Computed values

When Hf4MnRh3 in P4/mmm (+2.4% uniaxial strain along [110]) is calculated with r2SCAN+rVV10+SOC, the mean atomic volume is 17 Å³ per atom.
We ran rev-vdW-DF2 on Al2Ga2SSe5 in Cm and found that its mean atomic volume is 22 Å³ per atom.
We ran HSE06 on Cs₃NaTe₄ in #71 (uniaxial strain ε = +1.6% along [001]) and found that its mean atomic volume is 50 Å³ per atom.
When UPt₂Al₃ in #191 is calculated with MACE-MPA-0 (machine-learned potential) (remark: not the ground state), the mean atomic volume is 17 Å³ per atom.
When Rh₂NiCuAl₄ in #38 (at a pressure of 20 GPa) is calculated with r²SCAN, the mean atomic volume is 12 Å³ per atom.
We ran PBEsol on In₅N₄P in #160 (uniaxial strain ε = +2% along [112̄0]) and found that its mean atomic volume is 17 Å³ per atom.
When Ta₄CrMo in #38 is calculated with MACE-MPA-0 (machine-learned potential), the mean atomic volume is 17 Å³ per atom.
When CdSnBi₂ in #225 is calculated with PBEsol, the mean atomic volume is 28 Å³ per atom.
We ran PET-OMAD-S (machine-learned potential) on Pd2Se3 in R-3 and found that its mean atomic volume is 20 Å³ per atom.
When HfMo2CrN4 in P-6m2 (P-6m2 order with 14% unlike pairs) is calculated with SevenNet-0 (machine-learned potential), the mean atomic volume is 10 Å³ per atom.
When MoFe2Ni5 in I4/mmm is calculated with PBEsol (remark: doubtful), the mean atomic volume is 11 Å³ per atom.
When C4H2N2Te4 in P21/c (at 4.5 GPa) is calculated with LDA, the mean atomic volume is 15 Å³ per atom.
When BaSrCu₃O₅ in #6 is calculated with SevenNet-l3i5 (machine-learned potential), the mean atomic volume is 15 Å³ per atom.
When CrCoF₆ in #148 is calculated with CHGNet 0.3.0 (machine-learned potential), the mean atomic volume is 13 Å³ per atom.
We ran PBEsol on Cs₂InH₄F in #123 and found that its mean atomic volume is 22 Å³ per atom.
Measurements on Cu2CdSnSe4 (I-42m) find a volume of 24.26 Å³/atom (diffraction). We ran r²SCAN on copper cadmium tin selenide in #42 and found that its mean atomic volume is 25 Å³ per atom.
We ran GFN1-xTB (tight binding) on Ga₂AlAs₃ in #36 and found that its mean atomic volume is 23 Å³ per atom.
When CrV₂MoN₄ in #164 (+1% (0001) biaxial strain) is calculated with PET-OMAD-S (machine-learned potential), the mean atomic volume is 9 Å³ per atom.
As measured, CoGa (Pm-3m) at ambient pressure has a volume of 11.92 Å³/atom (diffraction). When B2 CoGa in #221 (at a pressure of 20 GPa) is calculated with HSE06, the mean atomic volume is 11 Å³ per atom.
When Mg2WO5 in Cmcm is calculated with PBEsol, the mean atomic volume is 12 Å³ per atom.
We ran PBEsol on BeSe₂ in #58 (at a pressure of 4 GPa) and found that its mean atomic volume is 16 Å³ per atom.
We ran HSE06 on ZrCoGe in #62 (uniaxial strain ε = -1% along [010]) and found that its mean atomic volume is 15 Å³ per atom.
When trititanium tetranitride in #62 is calculated with MACE-MPA-0 (machine-learned potential), the mean atomic volume is 10 Å³ per atom.
We ran PBEsol on Eu₂Zn₇Al in #115 and found that its mean atomic volume is 19 Å³ per atom.